| Crystal | Symmetry | Functional | Remark | Result | measured |
|---|---|---|---|---|---|
| FeKCs2F6 double perovskite | - | r2SCAN+U | the magnetic order is undecided | largest atom-resolved magnetic moment 4.10 μB; magnetic polarization J 0.32 T; energy gain of the FM state over the most stable alternative spin configuration 0.0 meV per magnetic atom | - |
| monoclinic cobalt manganite (CoMn2O4) | Cm | r2SCAN+U+rVV10 | - | largest atom-resolved magnetic moment 3.94 μB; magnetic polarization J 0.78 T; energy gain of the FM state over the most stable alternative spin configuration -38 meV per magnetic atom | CoMn2O4 (spinel): saturation moment per atom 0.014 μB (4 K) |
| trigonal Fe3Br5F | P31m | r2SCAN+U+rVV10 | - | largest atom-resolved magnetic moment 3.47 μB; magnetic polarization J 0.00 T; energy gain of the FM state over the most stable alternative spin configuration -1 meV per magnetic atom | - |
| monoclinic Mn2CuCl6 | C2/m | DFT-PBE | - | largest atom-resolved magnetic moment 4.15 μB; magnetic polarization J 0.00 T; absolute spin polarisation at the Fermi level 0.0 %; energy gain of the FM state over the most stable alternative spin configuration -45 meV per magnetic atom | - |
| cubic double perovskite FeCoSr2O6 | - | r2SCAN+U | - | largest atom-resolved magnetic moment 3.30 μB; magnetic polarization J 0.72 T; absolute spin polarisation at the Fermi level 55 %; energy gain of the FM state over the most stable alternative spin configuration 18 meV per magnetic atom | SrFe0.5Co0.5O3 (alloy, Pm-3m): saturation moment per atom 0.6 μB |
| rhombohedral VAlO3 | R-3 | r2SCAN+U | - | largest atom-resolved magnetic moment 1.49 μB; magnetic polarization J 0.00 T | - |
| tetragonal FeCuCsF6 | P4_1 | DFT-r2SCAN | - | largest atom-resolved magnetic moment 3.95 μB; magnetic polarization J 0.00 T; energy gain of the FM state over the most stable alternative spin configuration -46 meV per magnetic atom | - |
| rhombohedral Ni3Cd2O5 | R-3m | r2SCAN+U | the magnetic order is undecided | largest atom-resolved magnetic moment 1.68 μB; magnetic polarization J 0.22 T; energy gain of the FM state over the most stable alternative spin configuration -66 meV per magnetic atom | - |